r2SCAN+rVV10 predicts that Mg3CH3Br5 (P31m) has a bulk modulus K of 24 GPa.
r2SCAN+rVV10 predicts that Na2S·5H2O (Cmcm, No. 63) has a bulk modulus K of 31 GPa.
r2SCAN+U+rVV10 predicts that Ni3Mo4O15 (P-1, No. 2) has a bulk modulus K of 116 GPa.
r2SCAN meta-GGA gives Ni3Cu2Ga5 (P4/mmm) a bulk modulus K of 152 GPa.
r2SCAN+rVV10 predicts that Cs4In3AlSi2P8 (P2_12_12, No. 18) has a bulk modulus K of 33 GPa.
r2SCAN+U predicts that MnTi2O6 (Pnnm, No. 58) has a bulk modulus K of 234 GPa.
r2SCAN meta-GGA gives Sr2Th2GeSe3 (I4/mmm, No. 139) a bulk modulus K of 71 GPa.
r2SCAN meta-GGA gives NbSi2 (Fddd) a bulk modulus K of 182 GPa. Experimentally, NbSi2 (P6222) has a bulk modulus of 191.5 GPa (single crystal, resonant ultrasound spectroscopy).
r2SCAN+U gives Mg30CdFeO32 (P4/mmm, No. 123) a bulk modulus K of 166 GPa.
r2SCAN+rVV10 predicts that LiBaGaN2 (P2_1/c, No. 14) has a bulk modulus K of 88 GPa.
r2SCAN meta-GGA predicts that Re5GeB2 (I4/mcm, No. 140) has a bulk modulus K of 322 GPa.
r2SCAN meta-GGA gives ScGe (Pnma, No. 62) a bulk modulus K of 98 GPa.
r2SCAN meta-GGA predicts that Nb4N5 (I4/m) has a bulk modulus K of 290 GPa.
r2SCAN meta-GGA gives CuSc2Hf2N5 (R-3m, No. 166) a bulk modulus K of 209 GPa.
r2SCAN meta-GGA gives ThWCoSi2 (Cccm, No. 66) a bulk modulus K of 151 GPa.
DFT (PBEsol) gives Hf3Sn2B3 (P-6m2) a bulk modulus K of 150 GPa.
r2SCAN+rVV10 gives KGaGeSe4 (I-4, No. 82) a bulk modulus K of 21 GPa.
r2SCAN meta-GGA gives Er6RuPd2 (P-62m) a bulk modulus K of 76 GPa.
r2SCAN meta-GGA predicts that BaSrAlTaO6 (P4/nmm, No. 129) has a bulk modulus K of 182 GPa.
DFT (PBEsol) predicts that TiNi5Pt5ZnAl8 (I-4m2, No. 119) has a bulk modulus K of 188 GPa.
r2SCAN meta-GGA gives Ni12Zn3GaN3 (R-3m) a bulk modulus K of 209 GPa.
r2SCAN meta-GGA predicts that CsCu3O4 (Cmmm) has a bulk modulus K of 52 GPa.
r2SCAN meta-GGA predicts that Zn24Se6S17 (Pm, No. 6) has a bulk modulus K of 70 GPa.
r2SCAN meta-GGA predicts that CrO2 (Pa-3) has a bulk modulus K of 261 GPa. Experiment gives CrO2 (P42/mnm) a bulk modulus of 235 GPa (powder, high-pressure X-ray diffraction).
r2SCAN meta-GGA gives YPtIn2 (Cmcm, No. 63) a bulk modulus K of 101 GPa.
r2SCAN meta-GGA gives RbGdHfO4 (P-42_1m, No. 113) a bulk modulus K of 89 GPa.
r2SCAN+rVV10 gives LiCaAs (P4/nmm, No. 129) a bulk modulus K of 49 GPa.
r2SCAN meta-GGA predicts that NaZn6Mo16TcO56 (P1, No. 1) has a bulk modulus K of 13 GPa.
r2SCAN+rVV10 predicts that Li12HgCd5S12 (C2, No. 5) has a bulk modulus K of 39 GPa.
r2SCAN meta-GGA gives Ni2SeS (R3m) a bulk modulus K of 73 GPa.
r2SCAN+rVV10 predicts that MgCdTeSe (R3m) has a bulk modulus K of 45 GPa.
r2SCAN meta-GGA gives CsZr3CoAs2S2 (R-3m) a bulk modulus K of 89 GPa.